Computed values

| Crystal | Space group | System | experimental value | Method | Remark | Result |
|---|---|---|---|---|---|---|
| NbPO<sub>5</sub> | Cc | in the NbSbO<sub>5</sub> lattice | - | r²SCANh | - | computed smallest direct gap 4.054 eV |
| Pa<sub>3</sub>Sb<sub>4</sub> | I-43d | under uniaxial strain of -0.5% in the [110] direction | - | r²SCAN | - | mean atomic volume 27.3 Å³ per atom |
| Nb<sub>2</sub>HfN<sub>3</sub> | C2/m | - | - | r²SCAN | - | density of states within about 0.4 eV of the Fermi energy 0.353 states/eV per atom |
| ordered Hf<sub>0.5</sub>Zr<sub>0.5</sub>O<sub>2</sub> | Cmmm | - | - | LDA | - | computed E<sub>gap</sub> 3.56 eV |
| H<sub>12</sub>CuPbN<sub>2</sub>O<sub>6</sub> | P-1 | - | - | rev-vdW-DF2 | - | maximum atom-resolved spin moment 0.565 Bohr magnetons |
| Na<sub>6</sub>CS | P-6m2 | - | - | MACE-MPA-0 (machine-learned potential) | without LO-TO splitting | highest Γ-point phonon frequency 302 cm⁻¹ |
| NaAlSiO<sub>4</sub> | P6<sub>3</sub> | - | - | SevenNet-l3i5 (machine-learned potential) | - | lowest optical-branch frequency at the BZ center (negative for an imaginary mode) -60.13 cm⁻¹ |
| CoNiBr<sub>4</sub> | - | sheet | - | HSE06 | - | electron affinity χ 4.54 eV |
| Ga<sub>2</sub>AlN<sub>3</sub> | P3m1 | under 8 GPa pressure | - | CHGNet 0.3.0+D3(BJ) (machine-learned potential) | - | mean atomic volume 10.7 Å³ per atom |
| Ti<sub>4</sub>Nb<sub>3</sub>Al<sub>9</sub> | P4/mmm | (001)-plane biaxial strain: -3% | - | PBEsol | - | perpendicular strain ε<sub>⊥</sub> along the (001) normal 2.927 % |
| ordered Zr<sub>0.2</sub>Ti<sub>0.8</sub>N | R-3m | under uniaxial strain of +2% in the [0001] direction | - | PBEsol | - | density of states within about 0.2 eV of the Fermi energy 0.412 states/eV per atom; E(ε) − E(0) 4.594 meV/atom; uniaxial tensile stress (negative in compression) 7.705 GPa |
| CsKMnF4 | I4mm | - | - | CHGNet 0.3.0+D3(BJ) (machine-learned potential) | - | C<sub>44</sub> 7.77 GPa; Poisson's ratio (Voigt–Reuss–Hill average) 0.334; longitudinal acoustic velocity (polycrystalline average) 3.796 km s⁻¹; polycrystalline shear wave velocity 1.894 km s⁻¹; θ<sub>D</sub> from the mean sound velocity 239.4 K |
| BaTi2HfO6 | R3 | - | - | PBE | doubtful | density of states within about 0.2 eV of the Fermi energy 0.485 states/eV per atom; spin polarisation in the vicinity of the Fermi level 99.92 %; maximum atom-resolved spin moment 0.932 Bohr magnetons |
| WC<sub>2</sub> | P6<sub>2</sub>22 | - | - | r²SCAN | - | mean atomic volume 8.9 Å³ per atom |
| demicheleite-(Cl) (BiSCl) | Pnma | -1.5% uniaxial strain along [010] | - | PBEsol+D3(BJ) | - | harmonic mean of the directional hole effective masses 0.676 mₑ |
| ErSbO<sub>4</sub> | I-4m2 | - | - | PET-OMat-S (machine-learned potential) | - | bulk modulus B<sub>0</sub> 141 GPa |
| Ag | Im-3m | - | - | PBEsol | - | density of states within about 0.2 eV of the Fermi energy 0.279 states/eV per atom; Fermi velocity averaged over the Fermi surface 13.74 10⁵ m/s; C<sub>11</sub> 109.5 GPa; C<sub>12</sub> 120.2 GPa; C<sub>44</sub> 69.43 GPa |
| ZnSiO<sub>3</sub> | Imm2 | under uniaxial strain of -2% in the [010] direction | unstrained ZnSiO3 (C2/c): volume 11.05 Å³/atom (diffraction) | rigid-ion Morse (force field) | - | mean atomic volume 9.0 Å³ per atom |
| ZrVN<sub>2</sub> | P4/mmm | - | - | PET-OMat-S (machine-learned potential) | - | bulk modulus B<sub>0</sub> 240 GPa |
| ordered CdTe<sub>0.5</sub>Se<sub>0.5</sub> | Cm | under uniaxial strain of -1.5% in the [010] direction | - | PBE | - | mean atomic volume 32.5 Å³ per atom |
| Si2GeO6 | C222 | +1.6% uniaxial strain along [100] | - | rigid-ion Morse (force field) | - | E(ε) − E(0) 1.407 meV/atom; uniaxial tensile stress (negative in compression) 1.905 GPa |
| Au<sub>3</sub>Cu<sub>3</sub>Sn<sub>2</sub> | Pm | - | - | PET-OMat-S (machine-learned potential) | without LO-TO splitting | highest Γ-point phonon frequency 169 cm⁻¹ |
| Mg3CdZn2Se6 | P3m1 | +1.12% shear strain between [1-100] and [0001] | - | PBE | - | lowest optical-branch frequency at the BZ center (negative for an imaginary mode) 25.71 cm⁻¹ |
| SrPbTi2O6 | I-42m | - | - | WC | doubtful | harmonic mean of the directional hole effective masses 1.036 mₑ |
| rhombohedral AgBiSe2 | R-3m | +2.4% uniaxial strain along [11-20] | - | MACE-MPA-0 (machine-learned potential) | - | lowest optical-branch frequency at the BZ center (negative for an imaginary mode) 48.76 cm⁻¹ |
| NbSnO<sub>4</sub> | Cmmm | under 6 GPa pressure | - | SevenNet-0 (machine-learned potential) | - | mean atomic volume 12.1 Å³ per atom |
| Pb<sub>2</sub>Ag<sub>2</sub>CTe | P-6m2 | - | - | PW91 | - | density of states within about 0.2 eV of the Fermi energy 0.267 states/eV per atom |
| Bi<sub>6</sub>SSe<sub>4</sub>Te<sub>4</sub> | - | sheet | - | r²SCAN | - | ΔE<sub>f</sub> -0.35 eV/atom |
| HfZr<sub>2</sub>Nb<sub>2</sub>N<sub>5</sub> | I4mm | - | - | PBEsol | - | density of states within about 0.2 eV of the Fermi energy 0.343 states/eV per atom |
| Li<sub>2</sub>TaSbO<sub>6</sub> | R3 | - | - | HSE06@PBE | - | computed E<sub>gap</sub> 4.96 eV |
| ordered Mg<sub>0.5</sub>Zn<sub>0.5</sub>O | P-4m2 | (001)-plane biaxial strain: +1.5%, cell clamped out of plane | Mg0.5Zn0.5O (alloy, P63mc): band gap 4.5 eV (film) | HSE06@PBE | - | computed smallest direct gap 3.483 eV |
| SnSi<sub>5</sub>C<sub>6</sub> | R3 | - | - | MACE-MPA-0 (machine-learned potential) | - | bulk modulus B<sub>0</sub> 191 GPa |